ZnS (R3m): theory against experiment

Volume. Calculations give 19.57 Å³/atom with DFT (r2SCAN) and 19.34 Å³/atom with r²SCAN+rVV10. Experiment gives 19.78 Å³/atom (48-layer polytype, diffraction).